Calculations on Cs3H2F (space group Immm) (-0.75% biaxial strain in the (001) plane) with DD-RSH-CAM+SOC yield a calculated smallest direct gap of 5.437 eV.
Calculations on ordered Ga0.2Al0.8P0.2As0.8 (space group Imm2) (at 3 GPa) with optB86b-vdW yield a calculated smallest direct gap of 1.480 eV.
Calculations on Cu6TaVTe8 (space group P-4m2) with PBEsol yield a calculated smallest direct gap of 0.758 eV.
With HLE17, we obtain for MgS2 (space group Pnnm) (on the lattice of MgSe2) a calculated smallest direct gap of 2.538 eV.
With DSH, we obtain for Na2AgAs (space group Cmcm) a calculated smallest direct gap of 1.383 eV.
With GW (G₀W₀@HSE06), we obtain for MgZn2As2 (space group P-3m1) (on the lattice of MgZn2P2) a calculated smallest direct gap of 2.099 eV.
With rev-vdW-DF2, we obtain for Ga2SeS (space group R3m) (-1% uniaxial strain along [1-100]) a calculated smallest direct gap of 1.163 eV.
With PBEsol, we obtain for TiSnS4 (space group P2221) a calculated smallest direct gap of 1.551 eV.
Calculations on ordered Sn0.4Ge0.6Se0.2Te0.8 (space group R3m) with r²SCAN+rVV10 yield a calculated smallest direct gap of 0.578 eV.
With HISS+SOC, we obtain for Zr2Ru3Sn (space group P-3m1) a calculated smallest direct gap of 1.230 eV.
With mBJ, we obtain for Zn2SSe (space group R3m) a calculated smallest direct gap of 2.994 eV.
With HSE06+D3, we obtain for HfS3 (space group P21/m) (+1.5% uniaxial strain along [010]) a calculated smallest direct gap of 2.061 eV, an energy relative to the unstrained cell of 2.089 meV/atom and a uniaxial stress, positive in tension of 2.254 GPa. Experimentally, HfS3 (monoclinic ZrSe3-type, P21/m) has a smallest direct gap of 2.3 eV (nanostructure, UV-vis-NIR absorption).
Calculations on BaCaCdS3 (space group Cmcm) with r²SCAN0 yield a calculated smallest direct gap of 4.370 eV.
With LDA, we obtain for cubic InP (space group F-43m) (+2.4% shear strain between [110] and [001]) a calculated smallest direct gap of 0.423 eV. When unstrained InP (cubic (-43m), F-43m) is measured, the band gap is 1.35 eV.
Calculations on tetragonal SrC2 (space group I4/mmm) with SCAN0 yield a calculated smallest direct gap of 4.722 eV.
Calculations on Na2HgSiS4 (space group I-42m) (on the lattice of Ag2HgSiS4) with HISS+SOC yield a calculated smallest direct gap of 3.524 eV.
Calculations on AlSb (space group P42/mnm) with GW (G₀W₀@HSE06) yield a calculated smallest direct gap of 1.768 eV. In the lab, AlSb (phase not stated) shows a smallest direct gap of 2.2 eV (77 K).
With HSE06, we obtain for ordered Cd0.5Zn0.5Se0.25S0.75 (space group C2) (on the lattice of Mg2Zn2SeS3) a calculated smallest direct gap of 2.534 eV.
With r2SCAN, we obtain for AgCN (space group P6mm) a calculated smallest direct gap of 2.542 eV.
With evGW@r²SCAN, we obtain for Y2WN4 (space group Fddd) (on the lattice of La2WN4) a calculated smallest direct gap of 2.383 eV.
With HSE06, we obtain for AlB2PAs2 (space group Imm2) (+3.6% uniaxial strain along [010]) a calculated smallest direct gap of 1.753 eV, an energy relative to the unstrained cell of 13.90 meV/atom and a uniaxial stress, positive in tension of 7.801 GPa.
With HSE06, we obtain for RbLiSnCl6 (space group P312) (-0.8% biaxial strain in the (0001) plane) a calculated smallest direct gap of 4.522 eV, an energy relative to the unstrained cell of 0.354 meV/atom and a mean in-plane stress, positive in tension of -0.231 GPa.
Calculations on SnAs4Se7 (space group P-3m1) with HSE06 yield a calculated smallest direct gap of 0.607 eV.
Calculations on ordered InP0.8Sb0.2 (space group I-4m2) with HSE06 yield a calculated smallest direct gap of 0.727 eV.